Computed values

Task: estimate the SevenNet-l3i5+D3(BJ) (machine-learned potential) result for Zn6S3Se2Te (P3m1) (+1.5% biaxial strain in the (0001) plane) (remark: without LO-TO splitting).
Answer: highest-frequency Γ mode without LO–TO splitting 311 cm-1

Task: estimate the DFT-LDA result for orthorhombic InGa5P6 (Pmm2) (remark: doubtful: it includes the strain energy of another functional's geometry).
Answer: formation energy from the elements -0.4 eV atom⁻¹

Q: What does DFT-LDA give for orthorhombic W2TiMoSe8 (Pmm2) (+1.5% shear strain between [010] and [100])?
A: The average DOS within approximately ±0.4 eV of the Fermi level is 0.355 states/eV per atom.

Q: What does r²SCAN give for monoclinic Ba2N2F (C2/c)?
A: The unit cell dimension a is 13.91 Å, the b-axis length is 4.179 Å, the lattice parameter c is 7.036 Å, the ρ_calc is 5.391 g cm⁻³, the mean nearest-neighbour distance is 2.085 Å and the lattice parameter β (conventional cell) is 104.3 deg.

Task: estimate the r2SCAN0 result for hexagonal AgBeAs (P6_3/mmc).
Answer: calculated direct gap E_g,dir 2.082 eV

Q: What does HSE give for tetragonal BaAgGa3 (I4mm) (+0.8% biaxial strain in the (001) plane)?
A: The lowest Γ-point phonon frequency excluding acoustic modes (imaginary reported as negative) is 64.95 cm-1.

Q: What does r²SCAN give for rhombohedral Y2Ru3Cu (R-3m)?
A: The average DOS within approximately ±0.2 eV of the Fermi level is 0.977 states/eV per atom, the ħω_p (directional average) is 3.891 eV, the intraband plasma frequency ω_p (E ∥ ab) is 4.131 eV, the c-axis unscreened plasma energy is 3.361 eV, the direction-averaged ρλ is 12.13 10⁻¹⁶ Ω m² and the in-plane ρλ product is 10.15 10⁻¹⁶ Ω m².

Task: estimate the DFT-LDA result for CoPt3Si8 (Pm-3m).
Answer: average DOS within approximately ±0.4 eV of the Fermi level 0.191 states/eV per atom and enthalpy of mixing ΔH_mix from the Fm-3m end members CoSi2 and PtSi2 -9.450 meV per atom

Q: What does PBEsol+D3 give for trigonal RbLiTeI6 (P312) (remark: doubtful: it relaxed to a cell whose proportions differ from the given one's by over 8%)?
A: The conduction-band effective mass is 0.69 m_e.

Task: estimate the HSE result for Ba3SnS4O (R3m) (remark: doubtful: two programs disagree under PBEsol; without LO-TO splitting).
Answer: highest-frequency Γ mode without LO–TO splitting 601 cm-1

Task: estimate the DD-RSH-CAM result for cubic carbon (Fd-3m) (-1% uniaxial strain along [110]).
Answer: calculated direct gap E_g,dir 7.478 eV
In the lab, unstrained C (diamond, Fd-3m) shows a smallest direct gap of 7.4 eV (298 K).

Task: estimate the GGA-PBEsol result for hexagonal RbLuS2 (P6_3/mmc).
Answer: atomic volume 25 Å3/atom
In the lab, RbLuS2 (R-3m) shows a volume of 26.25 Å³/atom (293 K, diffraction).

Q: What does PBEsol+D3(BJ) give for NaLiMgTe2 (P3m1)?
A: The atomic volume is 26 Å3/atom.

Task: estimate the r²SCAN result for monoclinic CuCdAlS3 (Cm) (-1% biaxial strain in the (001) plane).
Answer: calculated E_g 1.1 eV

Task: estimate the HSE result for orthorhombic ordered Sr0.5Ca0.5AuP (Imm2).
Answer: formation energy from the elements -0.9 eV atom⁻¹

Q: What does GGA-PBEsol give for MoNi2 (C2/c)?
A: The formation energy from the elements is -0.1 eV atom⁻¹.

Q: What does GGA-PBEsol give for RbLaO2 (R3m)?
A: The formation energy from the elements is -2.7 eV atom⁻¹.

Task: estimate the GGA-PBEsol result for triclinic In5GaAsP3Sb2 (P1).
Answer: atomic volume 28 Å3/atom

Q: What does HSE give for hexagonal diamond silicon (+1.5% biaxial strain in the (0001) plane, other dimensions held)?
A: The calculated E_g is 1.0 eV.
Experimentally, unstrained Si (4-layer polytype, P63/mmc) has a band gap of 1.2 eV (optical transmission).

Q: What does r²SCAN give for CsZnAs (C2/m)?
A: The shortest As nearest-neighbour distance is 2.419 Å and the d_max from As to its first coordination shell is 2.602 Å.

Task: estimate the DFT-LDA result for tungstenite (tungsten disulfide) (P6_3/mmc) (+1.5% biaxial strain in the (0001) plane).
Answer: strain-induced change in total energy 7.379 meV per atom and half-trace of the in-plane stress tensor (compression negative) 4.487 GPa

Task: estimate the GGA-PBEsol result for tetragonal Rh3Mg2In (P4/mmm) (remark: without LO-TO splitting).
Answer: highest-frequency Γ mode without LO–TO splitting 325 cm-1

Task: estimate the PET-OMat-S (machine-learned potential) result for Mg4ZnO5 (I4/mmm) (at 9 GPa).
Answer: κ_l,avg (300 K) 23.55 W/m-K, κ_L (⊥ c, 300 K) 26.74 W/m-K and average κ_L at 300 K (isotopically pure) 24.89 W/m-K

Task: estimate the CAM-B3LYP result for B1 calcium oxide (at 8 GPa).
Answer: calculated E_g 8.5 eV
As measured, CaO (Fm-3m) at ambient pressure has a band gap of 6.9 eV (direct, from optical data).

Task: estimate the GGA-PBEsol result for trigonal ordered Hf0.5Ti1.5SiC3 (P3m1) (-0.75% biaxial strain in the (0001) plane).
Answer: strain-induced change in total energy 1.446 meV per atom and half-trace of the in-plane stress tensor (compression negative) -2.511 GPa

Task: estimate the HSE result for Li6YLuAs4 (C2/m).
Answer: ρ_calc 4.900 g cm⁻³, mean nearest-neighbour distance 2.601 Å, unit cell dimension a 15.28 Å, b-axis length 4.198 Å, lattice parameter c 7.267 Å and lattice parameter β (conventional cell) 118.4 deg

Task: estimate the GGA-PBEsol result for Al5P4As (I-4m2) (remark: without LO-TO splitting).
Answer: highest-frequency Γ mode without LO–TO splitting 467 cm-1

Q: What does r²SCAN give for monoclinic Cs2CaCd2S4 (C2/m) (+2.4% uniaxial strain along [100]) (remark: without LO-TO splitting)?
A: The highest-frequency Γ mode without LO–TO splitting is 290 cm-1.

Task: estimate the GGA-PBEsol result for Hg4LaCd (P4/mmm).
Answer: lowest Γ-point phonon frequency excluding acoustic modes (imaginary reported as negative) 35.10 cm-1

Task: estimate the BEEF-vdW result for tetragonal Ta2VCu (P4_2/mmc).
Answer: average DOS within approximately ±0.4 eV of the Fermi level 1.204 states/eV per atom, spin polarization near E_F 6.17 % and largest on-site spin moment 0.552 μ_B

Task: estimate the GGA-PBEsol result for tetragonal Al2SiS (I-42d).
Answer: static refractive index n(0) averaged over directions 3.211

Q: What does PET-OMat-S (machine-learned potential) give for 1T-platinum ditelluride (-0.5% uniaxial strain along [11-20])?
A: The strain-induced change in total energy is 0.176 meV per atom and the uniaxial stress (tension positive) is -0.462 GPa.